Computed values

| formula | space group | system | method | remark | result | experiment |
|---|---|---|---|---|---|---|
| ZnBeTeS | Pm | - | LDA | - | electron effective mass 0.26 electron masses | - |
| CZTS (Cu$_2$ZnSnS$_4$) | I-42m | uniaxial [100] strain of +2.25%, laterally clamped | r2SCANh | - | calculated smallest direct gap 0.974 eV; energy relative to the unstrained cell 3.168 meV/atom; uniaxial stress, positive in tension 2.255 GPa | - |
| AlGaTeS$_2$ | Cmc2$_1$ | - | MACE-MPA-0+D3(BJ) (machine-learned potential) | doubtful: the cell and its end members may not have kept one structure | energy of mixing from GaAlS3 and GaAlTe3 in the Cmc21 structure 56.19 meV/atom | - |
| BiKSe$_2$ | R3m | pressure: 1.5 GPa | r²SCAN | - | volume 29.6 Å³ per atom | BiKSe2 (R-3m) at ambient pressure: volume = 30.22 Å³/atom (298 K, diffraction) |
| Rh$_3$TiSc$_2$ | P4/mmm | - | SCAN+rVV10 | - | density of states within about 0.2 eV of the Fermi level 0.639 states/eV per atom | - |
| Ta$_4$Ti$_2$N$_3$ | Cm | - | PET-OMAD-S (machine-learned potential) | - | formation energy -1.26 eV per atom | - |
| Al$_3$NiRu$_2$ | P-3m1 | pressure: 2.5 GPa | WC+SOC | - | density of states within about 0.2 eV of the Fermi level 0.231 states/eV per atom | - |
| PbZn2HgSe2Te2 | Cm | - | v2-sregTM | - | hole mass (harmonic mean over directions) 0.707 m_e | - |
| HfSeH$_2$ | R3m | - | PET-OMAD-S (machine-learned potential) | - | formation energy -0.83 eV per atom | - |
| Mg$_3$BeTe$_3$S | Cm | - | PET-OMat-S (machine-learned potential) | without LO-TO splitting | highest zone-center phonon 474 cm⁻¹ | - |
| AlV$_5$ | Cmmm | - | r²SCAN | - | density of states within about 0.2 eV of the Fermi level 0.891 states/eV per atom; Drude plasma energy (mean over directions) 3.815 eV; resistivity times mean free path, ρλ (mean over directions) 10.37 10⁻¹⁶ Ω m² | - |
| Li$_4$OI$_2$ | I4/mmm | lattice parameters set to Li$_4$OBr$_2$ values | HSE | - | calculated band gap 5.41 eV | - |
| HfTaC2 | Pmmn | - | TM | - | calculated band gap 0.00 eV | - |
| C4N6 | Cmce | at 2 GPa | HSE06+D3(BJ) | - | calculated smallest direct gap 2.888 eV | - |
| Hg$_3$ZnS$_2$Te$_2$ | R3m | lattice parameters set to CdHg$_3$S$_2$Te$_2$ values | vdW-DF2 | without LO-TO splitting | highest zone-center phonon 212 cm⁻¹ | - |
| Sn2TeSe2S4 | C2 | - | rVV10 | - | electron effective mass 0.45 electron masses | - |
| scheelite LuNbO4 | I41/a | - | HSE | - | volume 12.0 Å³ per atom | - |
| In4AlSb5 | R3m | - | r²SCAN | - | transverse speed of sound in a polycrystal 2.127 km/s; elastic Debye temperature 217.7 K | - |
| Na3Li5S4 | Pm | - | MACE-MPA-0+D3(BJ) (machine-learned potential) | - | shear modulus (Hill average) 14.03 GPa; Young's modulus (Hill average) 37.17 GPa; highest zone-centre vibration of the computed cell 470.2 cm⁻¹; Poisson's ratio (Hill average) 0.325; longitudinal speed of sound in a polycrystal 5.341 km/s; transverse speed of sound in a polycrystal 2.721 km/s | - |
| BaSrCu2P2 | P-3m1 | - | r²SCAN | - | density of states within about 0.2 eV of the Fermi level 0.138 states/eV per atom | - |
| VHfI$_6$ | C2/m | (0001) in-plane biaxial strain of -0.75% | LDA | - | magnetic moment 0.00 μB per atom | - |
| PbCs$_2$ClBr$_5$ | I4mm | - | TASK | - | electron effective mass 0.58 electron masses | - |
| Be$_2$LiKSb$_2$ | P-3m1 | - | PET-OMAD-S+D3(BJ) (machine-learned potential) | - | bulk modulus 45 GPa | - |
| Sb2Te5 | Fdd2 | on the lattice of As2Te5 | GGA-PBEsol | doubtful | mean electronic relative permittivity 18.16; long-wavelength refractive index (mean over directions) 4.261 | - |